Computed values

Compound & Space group & Functional & Result & lab value \\
\hline
ScInTe3 & Cmc21, #36 & self-consistent phonons (a learned potential corrected by r2SCAN+rVV10, on DFT's structure as the potential relaxed it when warm) & anharmonicity score σ^A at 300 K from SCPH using an r2SCAN+rVV10-corrected MLIP 0.231 & - \\
Ag3Cu3P2S8 & P1, #1 & r2SCANh & theoretical energy gap 2.2 eV & Ag1.5Cu1.5PS4 (alloy, Pmn21): band gap = 2.37 eV (diffuse reflectance) \\
Ca2Ge3O8 & C2/m, #12 & r2SCANh & net spin moment 0.0 Bohr magnetons per atom & - \\
AgIn2AsTe2 & I-4m2 & r2SCAN+rVV10 & phononic thermal conductivity κ_ph parallel to the crystallographic a axis at 300 K from the BTE at the r2SCAN level 2.30 W m⁻¹ K⁻¹; lattice thermal cond. κ_latt ∥ b (T = 300 K, r2SCAN, Boltzmann eq.) 2.30 W m⁻¹ K⁻¹; phonon thermal conductivity along the c axis at 300 K from r2SCAN Boltzmann transport calculations 1.26 W m⁻¹ K⁻¹; mean free path above which phonons carry half of the heat at 300 K (Boltzmann transport, r²SCAN) 19.2 nm; r2SCAN-BTE orientationally averaged lattice thermal conductivity at 300 K in the isotopically pure limit 1.96 W m⁻¹ K⁻¹; four-phonon scattering rate of heat-carrying phonons normalized to their total rate at 300 K (Boltzmann equation, r2SCAN functional) 30.2 % & - \\